* HgSiN2 in P3m1, at 10 GPa: DFT (PBE) a-axis lattice constant 3.055 angstrom, unit-cell parameter c 5.885 angstrom, theoretical density 8.962 g/cc, mean nearest-neighbour distance 1.836 angstrom, minimum distance from N to its nearest neighbors 1.622 angstrom, maximum first-shell bond length around nitrogen 1.878 angstrom
* SnGeSi in Imm2: AM05 (remark: doubtful) DOS within ~0.2 eV of EF 0.064 states/eV per atom
* C1 Cr1 N1 Ti1 in R3m: WC (remark: not the ground state) total magnetic moment per atom 0.39 μ_B/atom
* NaLiCl2 in R-3m: DFT (PBE) static dielectric constant κ 11.8
* Mn2SbCd in P-6m2: PET-OMat-S (machine-learned potential) (remark: without LO-TO splitting) highest Γ-point phonon frequency 200 1/cm
* Ag1 La1 O7 Ta2 in I-4m2, +1% uniaxial strain parallel to [110]: DFT (PBE) volume per atom 15.2 A^3/atom
* ordered InSb0.75As0.25 in P-43m: PET-OMAD-S (machine-learned potential) E_form -0.09 eV/atom
* ordered Sc0.6In0.4N in R-3m, -1% uniaxial strain parallel to [0001]: DFT (PBEsol) mean ε_trans 0.207 %
* Ga2 In2 S1 Se3 in P3m1: MACE-MPA-0+D3(BJ) (machine-learned potential) Hill shear modulus 16.21 GPa, E_Hill 41.02 GPa, second-order elastic constant C11 77.14 GPa, second-order elastic constant C12 29.11 GPa, second-order elastic constant C13 10.08 GPa, second-order elastic constant C33 35.62 GPa
* sodium chromate(VI) in Cmcm: HSEsol calculated minimum direct band gap 4.109 eV
* AlIn2Ga3As6 in Cm: DFT (PBEsol) volume per atom 24.4 A^3/atom
* Cd1 Mg1 Se3 Zn1 in P3m1: DFT (PBE) lowest optical phonon frequency at Γ (imaginary shown as negative) 24.10 1/cm
* Ti3TaO8 in P2/m, on the lattice of Ti3VO8: DFT (PBE) maximum atom-resolved spin moment 0.126 μ_B
* Cd1 Mg1 O3 Zn1 in P3m1: DFT (PBEsol) (remark: doubtful) hole eff. mass (directional harmonic avg.) 1.070 m_e
* Al1 Ru3 Si2 W3 in P-62m, external pressure of 8 GPa: AM05 density of states at the Fermi level 0.774 states/eV per atom
* GaAl2As3 in Cm, Cm order with 44% unlike pairs: DFT-LDA (remark: doubtful: it includes the strain energy of another functional's geometry) E_form -0.41 eV/atom
* PbGeO2 in Cm: rev-vdW-DF2 (remark: doubtful) hole eff. mass (directional harmonic avg.) 2.239 m_e
* CsRbPb2I6 in P4/mmm: PBE+D3(BJ) effective mass of electrons 0.16 m_e
* KLiH2Te2 in Pm, +0.8% uniaxial strain along [001]: DFT (PBE) effective mass of electrons 0.53 m_e
* TaVNb2O10 in Cm, at 5 GPa: DFT (PBEsol) hole eff. mass (directional harmonic avg.) 1.946 m_e
* Mg1 O10 Sn4 Zn1 in Amm2: MACE-MPA-0 (machine-learned potential) E_form -1.88 eV/atom
* W4SeS7 in Cm, -2% biaxial strain in the (100) plane: optB88-vdW (remark: doubtful) effective mass of electrons 0.49 m_e
* In3AlN4 in Pm, +1.5% biaxial strain in the (100) plane: r²SCAN+D4 effective mass of electrons 0.10 m_e
* Ag2 Al1 Pd1 in P3m1, external pressure of 2.5 GPa: DFT (PBEsol) volume per atom 15.4 A^3/atom
* Ni2Ge in Pnma: DFT-LDA DOS within ~0.4 eV of EF 0.489 states/eV per atom
* Co2 Fe3 Mn1 in P4/mmm: PET-OMat-S (machine-learned potential) volume per atom 11.4 A^3/atom
* SnS in Pnma, +3% biaxial strain in the (100) plane: DFT (PBEsol) a-axis lattice constant 10.89 angstrom, length of lattice vector b 4.106 angstrom, unit-cell parameter c 4.354 angstrom, theoretical density 5.143 g/cc, mean nearest-neighbour distance 2.633 angstrom, minimum distance from S to its nearest neighbors 2.633 angstrom; vs expt.: SnS (Pnma): a = 11.32, b = 4.05, c = 4.242 Å (diffraction, on the paper's own axes); unstrained SnS (Pnma): density 5.08 g/cm³ (288 to 298 K)
* Ge4 Pb2 Si1 Sn1 in Amm2, biaxially strained by +0.75% in the (010) plane: DFT (PBE) volume per atom 29.7 A^3/atom
* O5 Sn3 Zn2 in R-3m: MACE-MPA-0 (machine-learned potential) volume per atom 14.0 A^3/atom
* Al1 B7 N8 in P-6m2, external pressure of 6 GPa: PBE+D3(BJ) volume per atom 8.7 A^3/atom
* O6 Sn1 Sr2 Ti1 in P4/mmm, shear strain of +2.25% between the [001] and [100] directions: DFT (PBEsol) mean nearest-neighbour distance 2.127 angstrom, minimum distance from Sn to its nearest neighbors 1.995 angstrom, maximum first-shell bond length around tin 2.034 angstrom
* Cd2ZnS2Se in P3m1, +2.25% biaxial strain in the (0001) plane, other dimensions held: DFT-LDA hole eff. mass (directional harmonic avg.) 0.230 m_e